DFT results

| Formula | Space group | System | Method | Mean atomic volume [Å³ per atom] | experiment |
|---|---|---|---|---|---|
| LaCeO3 | P3m1 | - | CHGNet 0.3.0 (machine-learned potential) | 16.0 | - |
| trigonal GeSi3C4 | P3m1, no. 156 | - | GFN1-xTB (tight binding) | 11.5 | - |
| rutile WO2 | - | - | r²SCAN | 11.0 | WO2 (P21/c): volume = 11.09 Å³/atom (diffraction) |
| orthorhombic TiPtSi | Pnma, no. 62 | - | r²SCAN+rVV10 | 14.6 | - |
| cubic AuPdGa2 | Fm-3m, no. 225 | - | MACE-MPA-0 (machine-learned potential) | 16.4 | - |
| hexagonal WS2 | P63/mmc, no. 194 | (0001) in-plane biaxial strain of -1% | GFN1-xTB (tight binding) | 16.8 | unstrained WS2 (P63/mmc): volume = 17.68 Å³/atom (diffraction) |
| cubic CsPbBr3 | Pm-3m, no. 221 | uniaxially strained by -2.4% along [110] | CHGNet 0.3.0 (machine-learned potential) | 43.7 | unstrained CsPbBr3 (Pm-3m): volume = 40.45 Å³/atom (diffraction) |
| orthorhombic AgAlO2 | Pna21, no. 33 | - | GGA-PBEsol | 12.6 | volume = 12.73 Å³/atom (diffraction) |